DFT results

formula; symmetry; system; observed; theory; remark; result
VMg2O4; I41/amd; -; -; PBE+U; -; "lattice constant a 6.038 Å; lattice constant c 8.226 Å"
rhombohedral CsGeBr3; R3m; -; -; PBEsol; -; volume 33.1 Å³ per atom
IrNi2PtGe2Si2; Pm; -; -; PET-OMat-S (machine-learned potential); -; "shear modulus (Hill average) 67.79 GPa; Young's modulus (Hill average) 178.2 GPa; Poisson's ratio (Hill average) 0.314; longitudinal speed of sound in a polycrystal 4.941 km/s; transverse speed of sound in a polycrystal 2.573 km/s; elastic Debye temperature 353.0 K"
TiSiO4; Cmmm; -; -; PBE; without LO-TO splitting; top optical phonon 827 cm⁻¹
ordered In0.75Sc0.25N; Pc; on the lattice of In3AlN4; -; LDA; -; mean electron mass 0.20 electron masses
GeTi3O8; P2/m; -; -; PET-OMat-S (machine-learned potential); -; volume 10.5 Å³ per atom
kesterite SnHgCu2Se4; -; +1% biaxial strain in the (001) plane; unstrained SnHgCu2Se4 (stannite, I-42m): band gap = 0.17 eV (300 K, direct); r2SCAN; -; computed band gap 0.00 eV
TiNbAlC; P-3m1; +1.5% biaxial strain in the (0001) plane; -; PBEsol; -; "lattice constant a 3.109 Å; lattice constant c 13.65 Å; density 5.225 g/cm³; mean distance to the nearest neighbour 2.324 Å; shortest distance from Ti to its first shell of neighbours 2.118 Å; longest distance from Ti to its first shell of neighbours 2.118 Å"
Hf2LaNaO6; Pmm2; -; -; PBEsol; doubtful; hole mass (harmonic mean over directions) 1.786 m_e
CdPbSSe; R3m; -; -; PBE0; -; computed band gap 1.72 eV
CSi3; Pmn21; -; -; GFN1-xTB (tight binding); without LO-TO splitting; top optical phonon 615 cm⁻¹
SbTe; Fm-3m; -; -; LDA; without LO-TO splitting; top optical phonon 124 cm⁻¹
NaRbH2O2; Pm; -; -; PBEsol; -; "shortest distance from Rb to its first shell of neighbours 2.819 Å; longest distance from Rb to its first shell of neighbours 3.418 Å"
Li3As; Fm-3m; -; -; LDA; -; bulk modulus 47 GPa
Ga2PSb; P-4m2; on the lattice of In2PSb; -; MACE-MPA-0 (machine-learned potential); -; bulk modulus 16 GPa
antifluorite K2Te; -; +4.5% shear strain between [001] and [110]; -; LDA; -; computed band gap 2.12 eV
RuTiSr2O6; I4/m; +3% uniaxial strain along [001]; -; r2SCAN; -; volume 12.2 Å³ per atom
Zr2AlKO6; Amm2; started as Cm; -; HSE06@PBE; -; computed smallest direct gap 5.130 eV
Al5Sb4Bi; R3m; -; -; PBE0; -; computed band gap 1.94 eV
Mo2W; P-3m1; +1% biaxial strain in the (0001) plane, other dimensions held; -; r2SCAN; without LO-TO splitting; top optical phonon 231 cm⁻¹
LiSb2GaSe5; P3m1; -; -; r2SCAN+rVV10; -; computed band gap 0.00 eV
IrRuW2O8; Cmm2; -; -; PW91; doubtful; density of states within about 0.4 eV of the Fermi level 0.355 states/eV per atom
NiFeTe2; P-3m1; -1.5% biaxial strain in the (10-10) plane; -; LDA; -; "density of states within about 0.2 eV of the Fermi level 0.954 states/eV per atom; mean Fermi velocity 2.986 10⁵ m/s; energy relative to the unstrained cell 5.126 meV/atom; mean in-plane stress, positive in tension -3.414 GPa"
MgLa2O4; I4/mmm; +2.4% uniaxial strain along [110]; -; PBE; -; volume 14.0 Å³ per atom
NiPdCo; P3m1; -3% biaxial strain in the (11-20) plane; -; PBEsol; -; volume 11.6 Å³ per atom
CrKAs2S7; C2; +1.6% biaxial strain in the (001) plane; -; PBEsol; -; volume 25.3 Å³ per atom
TaFeSr2O6; P4/mmm; +1.6% uniaxial strain along [100]; unstrained TaFeSr2O6 (P21/c): volume = 12.57 Å³/atom (diffraction); SevenNet-0 (machine-learned potential); -; volume 13.2 Å³ per atom
ordered Sn0.5Si0.5O2; P-6m2; -; -; PBE; doubtful; hole mass (harmonic mean over directions) 5.079 m_e
Sn2CdSe2Te; C2/c; C2 order with 56% unlike pairs; -; rev-vdW-DF2; -; energy of formation -0.41 eV per atom
Y2O3; P21/m; -; Y2O3 (Ia-3): band gap = 5.6 eV (approximate); PBE; -; computed smallest direct gap 2.861 eV
NaLaRu2O6; P4/mmm; -; -; optB88-vdW; -; net moment 0.07 μB per atom
Mo2SSe3; -; sheet; -; PBEsol; doubtful; electron affinity 3.75 eV